Calculated properties

1. C2 Cr2 Nb1 Ti1 (P4mm): SevenNet-0 (machine-learned potential) elastic modulus C44 64.78 GPa
2. cubic Laves phase LuAl2 (Fd-3m): DFT-PBE bulk elastic modulus 84 GPa
3. Bi1 Cu1 Te2 (R3m): PBE+D3(BJ) electronic DOS in a window of about ±0.2 eV centered on the Fermi energy 0.308 states/eV per atom
4. Cd1 Pb1 Se2 (R3m): DFT (LDA) volume per atom 28.5 Å³/atom
5. bismuth oxyselenide (I4/mmm): DFT-PBEsol softest optical mode frequency at q = 0 (negative if unstable) 55.54 cm-1
6. ordered Ge0.2Sn0.8 (R-3m): DFT (LDA) electronic DOS in a window of about ±0.2 eV centered on the Fermi energy 0.060 states/eV per atom
7. Au2 Cu2 In3 Sn1 (Pmm2), +0.5% biaxial strain in the (001) plane: DFT-r2SCAN volume per atom 19.6 Å³/atom
8. Ni2 Ru1 Si8 Ti1 (P2/m), at 4 GPa: DFT-PBEsol electronic DOS in a window of about ±0.4 eV centered on the Fermi energy 0.307 states/eV per atom
9. PdRuSi (P-62m), +1% biaxial strain in the (0001) plane: DFT-PBEsol unit-cell edge length a 6.296 angstrom, c 3.614 angstrom, volumetric mass density 9.459 g/cm^3, average nearest-neighbor distance 2.420 angstrom, shortest Ru–X distance (X in the first shell) 2.367 angstrom, distance from ruthenium to the furthest atom in its first coordination sphere 2.434 angstrom
10. silica (Ima2), +2.25% biaxial strain in the (100) plane: HSE06@PBE calculated minimum direct band gap 7.518 eV; vs experimental value: unstrained SiO2 (P42/mnm): optical gap = 8.75 eV (single crystal, 290 K, optical absorption threshold)
11. Cl1 O1 P1 Sb2 (P4/nmm): DFT-PBEsol volume per atom 20.4 Å³/atom
12. SrHfO3 (P4/mbm), -4.5% biaxial strain in the (110) plane: PET-OMAD-S (machine-learned potential) softest optical mode frequency at q = 0 (negative if unstable) -143.3 cm-1
13. ordered GaSe0.5S0.5, nanosheet: DFT-r2SCAN (remark: doubtful) electron affinity 3.69 eV
14. F6 In1 Sc1 Tl2 (Fm-3m), on the lattice of Tl2InGaF6: DFT-PBEsol average nearest-neighbor distance 2.269 angstrom, mean distance between the scandium site and the 6 closest atoms 1.993 angstrom
15. Ir1 O5 W1 (Amm2), -0.8% biaxial strain in the (001) plane: DFT-r2SCAN electronic DOS in a window of about ±0.2 eV centered on the Fermi energy 0.228 states/eV per atom, energy difference ΔE with respect to the unstrained lattice 3.518 meV per atom, mean biaxial stress (tension positive) -5.106 GPa
16. Al5 In1 N5 Sb1 (P3m1): DFT-PBEsol (remark: doubtful) electronic DOS in a window of about ±0.4 eV centered on the Fermi energy 0.135 states/eV per atom
17. W2Mo2Se3STe4, sheet, +1.5% biaxial strain in its plane: DFT-r2SCAN (remark: doubtful) electron affinity 4.55 eV
18. As2 Ga3 P1 (P3m1): DFT (LDA) arithmetic mean of the Voigt and Reuss shear moduli 48.74 GPa, VRH Young's modulus 121.3 GPa, elastic modulus C11 152.6 GPa, elastic modulus C12 46.99 GPa, elastic modulus C13 37.78 GPa
19. ordered GaP0.8As0.2 (R3m), -1.6% uniaxial strain along [1-100]: revPBE+D3(BJ) calculated minimum direct band gap 1.360 eV; vs experimental value: GaP0.8As0.2 (alloy, F-43m): smallest direct gap = 2.44 eV (polycrystal, 1e+17 carriers per cm³, 300 K, electroreflectance)
20. ordered In0.25Ga0.75Te0.25Se0.75 (P3m1): PBE+D3 calculated energy band gap 0.00 eV
21. ordered Mg0.25Zn0.75O (Cc), -3% biaxial strain in the (001) plane, other dimensions held: rigid-ion Morse (force field) energy difference ΔE with respect to the unstrained lattice 20.95 meV per atom, mean biaxial stress (tension positive) -10.14 GPa
22. TaSbO5 (Amm2): DFT-PBEsol CBM effective mass 0.47 m_0
23. Co1 Cu1 (P-6m2), +0.75% biaxial strain in the (10-10) plane: DFT-PBE electronic DOS in a window of about ±0.2 eV centered on the Fermi energy 0.876 states/eV per atom, average v_F 3.520 10⁵ m/s, spin polarisation near the Fermi level -62.93 %, maximum spin magnetic moment on a single atom 1.693 μB
24. YInN2 (P21/m), -1.5% biaxial strain in the (010) plane: HSE06@PBE calculated energy band gap 1.61 eV